According to HSEsol, Mg2CrWO8 (Amm2, orthorhombic) has a theoretical smallest direct gap of 3.851 eV.
According to hybrid DFT (HSE06), cubic hafnia (Fm-3m, cubic) has a theoretical smallest direct gap of 5.431 eV. Experiment gives HfO2 (monoclinic, P21/c) a smallest direct gap of 5.61 eV (powder, 300 K, diffuse reflectance).
According to PBE+D3(BJ), silicon pyrophosphate (P63/m, hexagonal) ((0001)-plane biaxial strain: +3%, cell clamped out of plane) has a theoretical smallest direct gap of 5.683 eV.
At the DFT-PBE level, ZnO (P42/mnm) shows a theoretical smallest direct gap of 0.751 eV. Measurements on ZnO (P63mc) find a band gap of 3.35 eV (300 K).